When the Li-Cu compound LiCu (Fd3̄m, cubic) is calculated with r2SCAN, the V/N is 12.5 Å³ per atom.

We ran r2SCAN on Cs5Bi2 (Ibam) and found that its V/N is 56.5 Å³ per atom.

When the niobium silicide NbSi (Pnma, orthorhombic) is calculated with r2SCAN, the V/N is 15.4 Å³ per atom.

When the nickel manganese vanadium oxide NiMnV₄O₁₂ (C2, monoclinic) is calculated with r²SCAN+U, the V/N is 13.6 Å³ per atom.

We ran r²SCANh on CaGeN₂ (I4̄2d, tetragonal) and found that its V/N is 13.1 Å³ per atom.

We ran r2SCAN on the Na-Ag-Ga compound NaAg₃Ga₂ (P6/mmm, hexagonal) and found that its V/N is 19.6 Å³ per atom.

When the Mg-Cr-Ga compound Mg₂CrGa₃ (Cmcm, orthorhombic) is calculated with r2SCAN, the V/N is 17.2 Å³ per atom.

We ran r2SCAN on the magnesium nickel arsenide MgNi₅As₂ (I4/mmm, tetragonal) and found that its V/N is 12.4 Å³ per atom.

When the iridium arsenide IrAs₂ (P1̄, triclinic) is calculated with r²SCAN+D4, the V/N is 18.9 Å³ per atom. In experiments on IrAs2 (P21/c), the volume is 17.34 Å³/atom (diffraction).

When Ga₂Mg₂Te₂S₃ (P3̄m1, trigonal) is calculated with r²SCAN+rVV10, the V/N is 23.9 Å³ per atom.

We ran r²SCAN+rVV10 on Hg₄Se₃S (Pmn2₁, orthorhombic) and found that its V/N is 28.1 Å³ per atom.

When the barium platinum arsenide BaPt₄As₆ (C2/c, monoclinic) is calculated with r2SCAN, the V/N is 20.1 Å³ per atom.

When La4Zn2O (I4/mmm) is calculated with r²SCAN+rVV10, the V/N is 26.6 Å³ per atom.

When Be₂TeSe (I4̄2d, tetragonal) is calculated with r²SCAN+rVV10, the V/N is 19.7 Å³ per atom.

We ran r2SCAN on D022 Al₃V and found that its V/N is 14.4 Å³ per atom.

We ran r2SCAN on the lanthanum palladium antimonide La₂Pd₆Sb (C2/m, monoclinic) and found that its V/N is 20.1 Å³ per atom.

When the scandium copper oxide Sc₃CuO (Cmcm, orthorhombic) is calculated with r2SCAN, the V/N is 16.1 Å³ per atom.

When the potassium beryllium tin telluride K₂BeSnTe₄ (I4̄2m, tetragonal) is calculated with r2SCAN, the V/N is 32.7 Å³ per atom.

We ran r2SCAN on the yttrium nickel oxide YNi₇O₁₂ (Im3̄, cubic) and found that its V/N is 9.1 Å³ per atom.

When HfMoP (P-62m) is calculated with r2SCAN, the V/N is 15.6 Å³ per atom.

We ran HSE06 on double perovskite La₂LiSbO₆ and found that its V/N is 12.9 Å³ per atom. As measured, it has a volume of 12.81 Å³/atom (diffraction).

When Cu2Mg3O5 (C2/m) is calculated with r²SCAN+U, the V/N is 10.2 Å³ per atom.

We ran r²SCAN+rVV10 on BiAgOS (P4/nmm, tetragonal) and found that its V/N is 17.6 Å³ per atom.

When Bi₂DyO₄Br (P4/mmm, tetragonal) is calculated with r²SCAN+rVV10, the V/N is 17.1 Å³ per atom. When it is measured, the volume is 17.17 Å³/atom (diffraction).

When Al₂Cu₂Te₃S (C2, monoclinic) is calculated with HSE06, the V/N is 25.1 Å³ per atom.

We ran r²SCAN+rVV10 on the scandium indium sulfide ScInS₃ (Cmc2₁, orthorhombic) and found that its V/N is 23.3 Å³ per atom.

We ran r2SCAN on NiPd2Te2 (Ibam) and found that its V/N is 18.7 Å³ per atom.

When the Hg-Tl compound HgTl₆ (R3̄, rhombohedral) is calculated with r2SCAN, the V/N is 29.5 Å³ per atom.

We ran HSE06 on the lanthanum scandium telluride LaSc₃Te₆ (C2, monoclinic) and found that its V/N is 33.3 Å³ per atom.

We ran r2SCAN on the plutonium molybdenum carbide Pu₂Mo₂C₃ (C2/m, monoclinic) and found that its V/N is 14.8 Å³ per atom.

When ZnTmAsO (P4/nmm, tetragonal) is calculated with r2SCAN, the V/N is 16.6 Å³ per atom.

When ThMg16Al12 (I-43m) is calculated with r2SCAN, the V/N is 20.0 Å³ per atom.